{"compound": "Ti4Co5Ni", "space_group": "P4/mmm", "system": "+0.5% equibiaxial strain in (110)", "method": "GGA-PBEsol", "calculated bandgap [eV]": 0.00}
{"compound": "BaAuInAs2", "space_group": "P3m1", "system": "+1.5% uniaxial strain parallel to [0001]", "method": "HSE", "calculated bandgap [eV]": 0.00}
{"compound": "W2SSe3", "space_group": "P3m1", "method": "HSE06@PBE", "calculated bandgap [eV]": 1.37}
{"compound": "cubic diamond (C)", "method": "HSE", "calculated bandgap [eV]": 5.56, "observed": "band gap = 5.4 eV (diamond, 0 K)"}
{"compound": "CsBiMo2O8", "space_group": "P-3m1", "method": "WC", "calculated bandgap [eV]": 3.47}
{"compound": "Pd6SiGe2", "space_group": "P3", "method": "LDA", "calculated bandgap [eV]": 0.00}
{"compound": "BAl3As4", "space_group": "P-43m", "method": "GGA-PBE", "calculated bandgap [eV]": 0.58}
{"compound": "In7Sn", "space_group": "P-6m2", "method": "TPSS", "calculated bandgap [eV]": 0.00}
{"compound": "4H-SnSe2", "space_group": "P63mc", "method": "HSE06@PBE", "calculated bandgap [eV]": 0.72, "observed": "SnSe2 (trigonal, P-3m1): band gap = 0.97 eV (indirect)"}
{"compound": "CaCN2", "space_group": "R-3m", "system": "-0.5% equibiaxial strain in (0001)", "method": "PBE0@PBE", "calculated bandgap [eV]": 5.64}
{"compound": "Lu2GaScO6", "space_group": "P-6m2", "system": "+4.5% uniaxial strain along [1-100]", "method": "r2SCANh", "calculated bandgap [eV]": 4.44}
{"compound": "SnO2", "space_group": "C2221", "method": "HSEsol", "calculated bandgap [eV]": 3.68, "observed": "SnO2 (P42/mnm): optical gap = 3.63 eV (powder, diffuse reflectance)"}
{"compound": "CuAlSiSe4", "space_group": "I-4", "system": "-3% equibiaxial strain in (001)", "method": "PW91+U", "calculated bandgap [eV]": 2.02}
{"compound": "Zn3Sb2", "space_group": "Pn-3m", "method": "rVV10", "calculated bandgap [eV]": 0.00}
{"compound": "Sc3In2AlN6", "space_group": "C2/m", "system": "+3% equibiaxial strain in (001)", "method": "PBE0", "calculated bandgap [eV]": 3.54}
{"compound": "Tl2ZnTiS4", "space_group": "C2/m", "method": "GGA-PBE", "calculated bandgap [eV]": 0.44}